compound, symmetry, system, theory, remark, result, experiment
SrCaPd2O6, Amm2, -, SevenNet-l3i5+D3(BJ) (machine-learned potential), -, atomic volume 11.9 Å3/atom, -
Mg3PI3, Pm, -, B1WC, -, theoretical lowest direct band-gap energy E_dir 3.256 eV, -
Al2PtNi, P4/mmm, +1.6% uniaxial strain parallel to [001], GAM, without LO-TO splitting, highest Γ-point phonon frequency 351 cm⁻¹, -
Hf2S, P63/mmc, +2.4% uniaxial strain along [11-20], HSE03, -, N(E) within ~0.2 eV of E_F 0.340 states/eV per atom; strain energy 6.195 meV atom⁻¹; axial stress under uniaxial loading (tensile positive) 3.997 GPa, -
Ac3K2CsTe6, C2/m, -, DFT (PBEsol), -, isotropic aggregate V_P 2.796 km s⁻¹; polycrystalline shear wave velocity 1.576 km s⁻¹; θ_D from the mean sound velocity 150.4 K, -
MoCr3Nb2, R-3m, -, r2SCAN meta-GGA, -, crystallographic density D_x 8.284 g/cc; average nearest-neighbor distance ⟨d_NN⟩ 2.627 angstrom; cell length a 4.960 angstrom; c-axis lattice parameter 12.35 angstrom; average distance from Cr to its 6 nearest neighbors 2.489 angstrom; average distance from Mo to its 6 nearest neighbors 2.508 angstrom, -
In3Ir2Sc3, P-62m, -, SevenNet-l3i5 (machine-learned potential), -, formation energy from the elements -0.66 eV/atom, -
VNbO5, Pmn21, -, HSE06+D3(BJ), -, atomic volume 12.8 Å3/atom, -
CuC2N3, Cmcm, "under biaxial strain of +2% in the (001) plane, other dimensions fixed", B3LYP, -, theoretical E_g 4.30 eV, -
MoWPbSrO8, I-4, constrained to the BaSrWMoO8 lattice, DD-RSH-CAM+SOC, -, theoretical E_g 5.71 eV, -
TiRu2In, Fm-3m, -, DFT-LDA, -, K_0 230 GPa, -
Mg4CdZnO6, P-3m1, -, DFT-LDA, -, atomic volume 9.6 Å3/atom, -
Al7CdLa2, P4mm, -, r2SCAN meta-GGA, -, crystallographic density D_x 4.440 g/cc; average nearest-neighbor distance ⟨d_NN⟩ 2.764 angstrom; cell length a 4.409 angstrom; c-axis lattice parameter 11.14 angstrom; mean distance between the cadmium site and the 5 closest atoms 2.685 angstrom, -
W4VZr, F-43m, constrained to the ZrNbW4 lattice, DFT (PBEsol), -, N(E) within ~0.2 eV of E_F 0.664 states/eV per atom; direction-averaged Drude plasma frequency 4.416 eV; direction-averaged ρλ 12.87 10⁻¹⁶ Ω m², -
rhombohedral Bi2Se3, -, +1.2% uniaxial strain parallel to [11-20], optB88-vdW, -, atomic volume 29.6 Å3/atom, unstrained Bi2Se3 (R-3m): volume 28.38 Å³/atom (diffraction)
hexagonal GaP, -, -1.5% isotropic strain within the (10-10) plane, HSE06 hybrid DFT, -, theoretical lowest direct band-gap energy E_dir 2.030 eV, "GaP (P63mc): band gap 2.19 eV (nanostructure, film, 10 K, photoluminescence excitation)"
CoRhMnSi, F-43m, -, RPA@PBEsol, doubtful: it includes the strain energy of another functional's geometry, formation energy from the elements -0.50 eV/atom, -
Cu3Au-type InPt3, -, -, PET-OMAD-S (machine-learned potential), without LO-TO splitting, highest Γ-point phonon frequency 184 cm⁻¹, -
RbCu3TeSe, P3m1, -, r2SCAN meta-GGA, -, minimum optical phonon frequency ω_min at the Γ point (imaginary modes negative) 54.70 cm⁻¹, -
CaTiO3, Imma, -, SevenNet-0 (machine-learned potential), -, atomic volume 11.5 Å3/atom, "CaTiO3 (Pnma): volume 11.18 Å³/atom (298 K, diffraction)"
Pt3PdZr4Ge4, P-43m, -, OFR2, -, hole conductivity effective mass (directional harmonic mean) 0.414 m_e, -
HgO, R3m, -, MACE-MPA-0 (machine-learned potential), doubtful: it relaxed to a cell whose proportions differ from the given one's by over 8%; without LO-TO splitting, highest Γ-point phonon frequency 352 cm⁻¹, -
BaSeSO6, R3, -, r²SCAN+D3(BJ), -, conduction-band effective mass 1.69 m_e, -
Zn3Mg2O5, I-4m2, -, DFT (PBEsol), -, K_0 136 GPa, -
La3YO, Pm-3m, -, r2SCAN meta-GGA, doubtful, N(E) within ~0.2 eV of E_F 0.795 states/eV per atom, -
SiCO4, P1, -, N12, -, one-third of the trace of the high-frequency dielectric tensor 2.406; n_∞ (orientational average) 1.551, -
Hf2VMo2, R-3m, +1.2% uniaxial strain along [11-20], vdW-DF3-opt2, -, N(E) within ~0.2 eV of E_F 1.118 states/eV per atom, -
In2AuPt, P-3m1, -, PET-OMat-S (machine-learned potential), -, minimum optical phonon frequency ω_min at the Γ point (imaginary modes negative) 71.62 cm⁻¹, -
NiAs-type PtSn, P63/mmc, -, AM05, -, minimum optical phonon frequency ω_min at the Γ point (imaginary modes negative) 77.54 cm⁻¹, -
GaIn3P4, Amm2, -, SevenNet-l3i5 (machine-learned potential), -, mixing energy relative to GaP and InP in the P42/mnm structure 12.45 meV atom⁻¹, -
Rb4AuI3, Cmmm, -, AM05, -, theoretical lowest direct band-gap energy E_dir 3.453 eV, -
KSnAs, P3m1, -, vdW-DF, -, formation energy from the elements -0.50 eV/atom, -